HSE gives V$_5$Tl$_3$O$_{14}$ (P31m) a calculated direct gap E$_g$^dir of 2.94 eV and a calculated SOC-corrected band gap of 2.90 eV.
r²SCAN gives the (114) surface of Sc4CoRu3 (I4/mmm) a work function Φ of 3.99 eV.
r²SCAN+U+rVV10 gives a (100) slab of V$_2$NiO$_6$ (P4$_2$/mnm) a surface formation energy of 0.67 J m-2.
r²SCAN+rVV10 predicts that PbNa$_4$O$_4$ (P$\bar{1}$) has a mass per unit volume of 4.40 g/cc, a signed distance to the hull of all other phases (positive above) of 35 meV/atom and a cohesive energy of 3.57 eV/atom.
r²SCAN gives a (101) slab of InLaO (P4/nmm) a work function Φ of 2.74 eV.
DD-r²SCANH with spin-orbit coupling predicts that SbSiTe3 (R-3) has a calculated VBM–CBM gap of 0.67 eV. Measurements on it find a band gap of 0.6 eV (powder, optical absorption edge).
HSE gives V$_{12}$HfCa$_3$O$_{32}$ (C2/m) a mass per unit volume of 3.72 g/cc and a signed distance to the hull of all other phases (positive above) of 38 meV/atom.
r²SCAN gives Ba2W2N5 (C2/m) a rigidity modulus of 52 GPa and a Young's modulus of 133 GPa.